compound & space group & case & measured & method & remark & result \\
\hline
hcp metallic silver & - & - & volume 17.81 Å³/atom (diffraction) & LDA & - & atomic volume 16 Å^3/atom \\
Zn$_3$In$_2$S$_6$ & P3m1 & biaxial ε$_∥$ = +3.6%, (0001) plane & - & PBE+D3(BJ) & - & lowest zone-center optical phonon frequency (negative if imaginary) 34.36 cm^-1 \\
Ag$_6$CTe & P$\bar{6}$m2 & - & - & PBE+rVV10L & doubtful: it includes the strain energy of another functional's geometry & E$_f$ 0.7 eV/atom \\
SiGe$_3$O$_8$ & P3m1 & - & - & GGA-PBE & - & E$_f$ -1.7 eV/atom \\
HfZrP$_2$Cl$_2$ & - & ultrathin sheet & - & GGA-PBE & - & computed band gap 2.0 eV \\
NbMoN$_2$ & P$\bar{6}$m2 & biaxial ε$_∥$ = +1%, (0001) plane & - & PW91 & - & atomic volume 11 Å^3/atom \\
Ba$_3$HfSn$_2$O$_9$ & P4/mmm & - & - & HSE06@PBE & - & computed direct gap E$_g$,dir 3.533 eV \\
Ga$_4$PAs$_2$Sb & R3m & biaxial ε$_∥$ = +3%, (0001) plane & - & GGA-PBEsol & - & strain perpendicular to the (0001) plane -1.372 % \\
TaNb$_6$C$_7$ & P$\bar{6}$m2 & - & - & PET-MAD-S 1.6 (machine-learned potential) & - & E$_f$ -0.3 eV/atom \\
Au & Fm-3m & - & density 19.3 g/cm³ (fc cubic, 293 K), a = 4.08 Å (fcc) & LDA & - & theoretical density 19.76 g/cm^3; mean nearest-neighbor separation 2.861 Å; unit-cell edge length a 4.046 Å; Au-site bond length averaged over the 12 nearest neighbours 2.861 Å \\
Ir3Ni3GeSi2 & P-6 & - & - & r²SCAN & - & computed band gap 0.0 eV \\
SrVCr2O7 & Pmmn & - & - & r²SCAN & - & largest atomic spin magnetic moment 2.070 μ_B \\
α-PbO2-type SnO2 & Pbcn & -2.25% uniaxial strain along [100] & SnO2 (Pbcn): band gap 3.74 eV (film, optical transmission) & GW (G0W0 from PBE) & - & computed band gap 2.7 eV \\
WSnS$_3$Te & P3m1 & - & - & PBE+D3(BJ) & - & atomic volume 21 Å^3/atom \\
KTlI$_2$ & P4/mmm & - & - & GW (G0W0 from PBE) & - & computed band gap 3.9 eV \\
HfZrS$_2$Se$_2$ & Pm & +1.6% [010] uniaxial strain & - & GW (G0W0 from PBE) & - & computed band gap 1.1 eV \\
P-aurous bromide & - & -1.5% [100] uniaxial strain & unstrained AuBr (P42/ncm): volume 28.02 Å³/atom (diffraction) & vdW-DF-cx & - & atomic volume 27 Å^3/atom \\
GeSb$_2$Se$_2$Te$_2$ & - & ultrathin sheet, under an in-plane biaxial strain of +1.5% & - & GGA-PBEsol & doubtful & ionization energy 5.8 eV \\
anatase TiO2 & I41/amd & +1.6% biaxial strain in the (100) plane, other dimensions held & unstrained TiO2 (anatase, I41/amd): smallest direct gap 3.98 eV (experiment quoted from earlier work) & B3LYP & - & computed direct gap E$_g$,dir 4.058 eV \\
SnGeSiO$_6$ & P2 & - & - & GGA-PBEsol & - & E$_f$ -1.9 eV/atom \\
K2S3 & Cmc21 & +3% biaxial strain in the (001) plane, other dimensions held & - & GGA-PBEsol & without LO-TO splitting & highest optical phonon frequency at Γ 449 cm^-1 \\
Li$_2$NbAsO$_6$ & R3 & - & - & GGA-PBE & - & atomic volume 11 Å^3/atom \\
WC-type molybdenum monophosphide & - & -2.4% [0001] uniaxial strain & unstrained MoP (P-6m2): highest zone-centre phonon 409 cm⁻¹ (single crystal, Raman at room temperature) & GGA-PBEsol & without LO-TO splitting & highest optical phonon frequency at Γ 424 cm^-1 \\
BaSr2Sn3O9 & P4/mmm & -1.6% biaxial strain in the (001) plane & - & rigid-ion Morse (force field) & - & atomic volume 13 Å^3/atom \\